| crystal | symmetry | case | functional | remark | result | lab value |
|---|---|---|---|---|---|---|
| CdMg4S6Zn | P2/m, #10 | - | optB88-vdW | - | hole eff. mass (directional harmonic avg.) 0.822 m₀ | - |
| Cd6Hg2S7Se | P3m1, #156 | ε_biax = -1% in the (11-20) plane | HSE | - | calculated smallest direct gap 1.298 eV; E_strained − E_unstrained 1.520 meV/atom; mean in-plane stress σ∥ (positive = tensile) -0.791 GPa | - |
| Ge2V | P6_222, #180 | ε_biax = -1% in the (0001) plane | GGA-PBEsol | doubtful: the average over energy may be far from the value at the Fermi level itself, and can even change the other way | average DOS within approximately ±0.2 eV of the Fermi level 0.637 states/eV per atom | - |
| BiIn4 | P-3m1, #164 | - | OFR2 | - | average DOS within approximately ±0.2 eV of the Fermi level 0.421 states/eV per atom | - |
| Sr2GeO2Te2 | C2/m | at 6 GPa | HSE | - | lattice constant a 11.71 Å; lattice parameter b 3.970 Å; unit-cell parameter c 7.450 Å; calculated density 6.056 g/cm³; average distance from each atom to its closest neighbor 2.272 Å; shortest Sr–neighbor distance in the first coordination shell 2.440 Å | - |
| HfS8SnV2 | P2/m, #10 | - | r2SCAN+D3(BJ) | - | net magnetic moment μ 0.17 μ_B/atom | - |
| As2CsO8Ta | C2/m, #12 | ε_biax = +1% in the (010) plane | HSE | - | calculated VBM–CBM gap 5.12 eV | - |
| BaHfSe3 | P63/mmc | - | PET-OMat-S (machine-learned potential) | - | elastic stiffness constant C11 67.97 GPa; elastic stiffness constant C12 28.20 GPa; elastic stiffness constant C13 13.16 GPa; elastic stiffness constant C33 73.30 GPa; elastic stiffness constant C44 -11.39 GPa | - |
| Y3CuAg2Ga3 | P-62m | - | PET-MAD-S 1.6 (machine-learned potential) | - | isotropic shear modulus μ (Hill approximation) 36.16 GPa; E_VRH 94.23 GPa; elastic stiffness constant C11 113.0 GPa; elastic stiffness constant C12 50.91 GPa; elastic stiffness constant C13 67.69 GPa; elastic stiffness constant C33 123.1 GPa | - |
| ordered SnS0.25Se0.75 | Cmmm, #65 | - | GGA-PBEsol | - | calculated VBM–CBM gap 0.00 eV | SnS0.25Se0.75 (alloy, Pnma): band gap = 0.94 eV (300 K) |
| AlIrO4 | Cmmm, #65 | - | r²SCAN | - | calculated density 7.923 g/cm³; average distance from each atom to its closest neighbor 1.909 Å | - |
| AgS | C2/c, #15 | - | GGA-PBEsol | - | average DOS within approximately ±0.4 eV of the Fermi level 0.382 states/eV per atom; isotropic shear modulus μ (Hill approximation) 14.27 GPa; E_VRH 39.07 GPa; VRH Poisson's ratio 0.368; longitudinal wave speed cL in a polycrystal 3.354 km/s; polycrystalline transverse sound velocity 1.531 km/s | - |
| F5Fe2Rb | Imma, #74 | - | PBE+U | - | maximum site-projected spin moment 3.790 Bohr magnetons | - |
| F6NO2Ta | C2/m, #12 | P = 1 GPa | r2SCAN+D3(BJ) | - | cell volume per atom 12.7 Å³/atom | - |
| Co4Pt5Cd | P4/mmm | - | LDA | - | cell volume per atom 13.3 Å³/atom | - |
| O8Ti3V | C222, #21 | ε_biax = -0.75% in the (100) plane | r²SCAN | doubtful: the cells may be in different spin or electronic states, so their differences needn't come from the stated change | average DOS within approximately ±0.4 eV of the Fermi level 0.230 states/eV per atom; spin polarisation of the electronic states near the Fermi level 98.82 %; maximum site-projected spin moment 0.951 Bohr magnetons; E_strained − E_unstrained 7.179 meV/atom | - |
| O6SrTeZr | P312, #149 | P = 6 GPa | GGA-PBEsol | - | electron effective mass 0.54 m₀ | - |
| NPbScTi | P-6m2, #187 | - | optB86b-vdW | - | calculated VBM–CBM gap 0.00 eV | - |
| MnNi5Pt4 | P4/m, #83 | - | LDA | - | net magnetic moment μ 0.55 μ_B/atom | - |
| Co2MoNiSi5 | Cm, #8 | +1% uniaxial deformation along [001] | r²SCAN | - | lattice constant a 12.73 Å; lattice parameter b 3.790 Å; unit-cell parameter c 5.469 Å; calculated density 5.756 g/cm³; average distance from each atom to its closest neighbor 2.317 Å; shortest Ni–neighbor distance in the first coordination shell 2.308 Å | - |
| AuBr2I3K2 | P-1, #2 | - | LC-ωPBE | - | calculated smallest direct gap 4.579 eV | - |
| GaInS3 | P6_1, #169 | -3% uniaxial deformation along [0001] | r²SCAN | - | electron effective mass 0.26 m₀ | - |
| Cu2AlGaSe4 | I-4 | - | HSE | - | lattice constant a 5.654 Å; unit-cell parameter c 11.09 Å; calculated density 5.056 g/cm³; average distance from each atom to its closest neighbor 2.419 Å | - |
| YbFe2Ge2 | I4/mmm | spins ferromagnetic | HSE | - | cell volume per atom 17.7 Å³/atom | - |
| β-Al2O5Ti | - | +2% uniaxial deformation along [001] | HSE | - | calculated VBM–CBM gap 4.76 eV | - |
| OTe5Y4 | C2/m, #12 | - | GGA-PBEsol | - | formation energy -1.46 eV atom⁻¹ | - |
| ZrReS4 | - | sheet, on the lattice of MoReS4 | r²SCAN | - | average DOS within approximately ±0.2 eV of the Fermi level 0.337 states/eV per atom | - |
| Co4MnTi | F-43m, #216 | ε_biax = +3% in the (001) plane | LDA | - | net magnetic moment μ 1.22 μ_B/atom | - |
| C10H10Br2N2 | P-1, #2 | P = 4 GPa | rVV10 | - | cell volume per atom 9.6 Å³/atom | - |
| AsO6SbSr | P312, #149 | - | SevenNet-l3i5 (machine-learned potential) | - | frequency of the lowest Γ-point optical mode (negative values denote imaginary frequencies) 116.0 cm^-1 | - |
| PtS6Zr2 | P-3m1, #164 | - | r2SCAN+D3(BJ) | - | hole eff. mass (directional harmonic avg.) 1.082 m₀; isotropic shear modulus μ (Hill approximation) 30.14 GPa; E_VRH 73.43 GPa; elastic stiffness constant C11 163.8 GPa; elastic stiffness constant C12 36.88 GPa | - |
| CdGeSe | P3m1 | - | LDA | - | cell volume per atom 21.1 Å³/atom | - |